DFT results

## MnP-type palladium monogermanide in Pnma, No. 62
DFT (PBEsol) results
cell volume per atom: 15.8 Å^3/atom
measured: volume = 15.75 Å³/atom (diffraction)

## BeCd₃S₂Se₂ in R3m, No. 160
optB86b-vdW results
formation enthalpy: -0.65 eV per atom

## MnGaGe in P4/nmm, No. 129, -0.8% uniaxial strain parallel to [100]
HSE06 hybrid DFT results
calculated energy band gap: 0.00 eV

## MgSc₂CSb in P4/mmm, No. 123
HSE06 hybrid DFT results
mean density of states in a window of roughly ±0.2 eV centred on EF: 0.324 states/eV per atom
G_Hill: 77.85 GPa
aggregate Young's modulus Y (VRH): 185.3 GPa
elastic stiffness constant C11: 215.9 GPa
elastic stiffness constant C12: 47.44 GPa
elastic stiffness constant C13: 46.83 GPa

## TiTaS₃Se in P3m1, No. 156, at the lattice parameters of HfTaS₃Se
DFT-LDA results
mean density of states in a window of roughly ±0.2 eV centred on EF: 0.457 states/eV per atom

## TiSnTaSe₆ in P3m1, No. 156
LDA (VWN) results
mean density of states in a window of roughly ±0.2 eV centred on EF: 0.351 states/eV per atom

## half-Heusler MgPtSb, (110) biaxial strain, ε = -0.5%
HSE06 hybrid DFT results
remark: without LO-TO splitting
ω_max(Γ): 246 cm⁻¹

## WZr4TiN6 in P4mm
PET-OMat-S (machine-learned potential) results
remark: without LO-TO splitting
ω_max(Γ): 589 cm⁻¹

## RhPtAl₂ in P4/mmm, No. 123
MACE-MPA-0 (machine-learned potential) results
elastic stiffness constant C44: 82.01 GPa
νH: 0.340
polycrystalline longitudinal sound velocity: 5.361 km s⁻¹
S-wave velocity of the polycrystalline material: 2.640 km s⁻¹
Debye characteristic temperature from elastic data: 365.1 K

## AgAl in Pm
DFT (PBEsol) results
bulk resistivity at room temperature: 11.7 micro-ohm cm

## 8H-zinc sulfide, at 3 gigapascals
r2SCAN meta-GGA results
softest optical mode frequency at q = 0 (negative if unstable): 33.31 cm⁻¹
orientation-averaged phonon thermal conductivity at 300 K: 30.62 W m-1 K-1
κ_lat ⊥ c at 300 K: 32.19 W m-1 K-1
κL,c(300 K): 27.49 W m-1 K-1
average lattice thermal conductivity of the isotopically pure crystal at 300 K: 34.83 W m-1 K-1
measured: ZnS (wurtzite, P63mc) at ambient pressure: thermal conductivity = 27 W/(m K) (in the basal plane); ZnS (zincblende, F-43m) at ambient pressure: thermal conductivity = 0.26 W/(cm K) (300 K), thermal conductivity = 26.4 W/(m K) (273 K, natural mineral)

## herzenbergite (tin monosulfide), -2.25% uniaxial strain parallel to [010]
B3PW91 results
calculated minimum direct energy gap: 2.271 eV
measured: unstrained SnS (alpha-SnS, orthorhombic Pnma): smallest direct gap = 1.39 eV (single crystal, 27 K, spectroscopic ellipsometry)

## CaAlGeH in P3m1, No. 156
DFT (PBEsol) results
cell volume per atom: 17.1 Å^3/atom

## Ti₂ZrS₄Se₂ in P3m1, No. 156
rVV10 results
cell volume per atom: 21.7 Å^3/atom

## Ba₂Li in I4/mcm, No. 140
r2SCAN meta-GGA results
softest optical mode frequency at q = 0 (negative if unstable): -29.22 cm⁻¹

## La₆InAgZn₄ in I4/mmm, No. 139
r2SCAN+SOC results
cell volume per atom: 27.4 Å^3/atom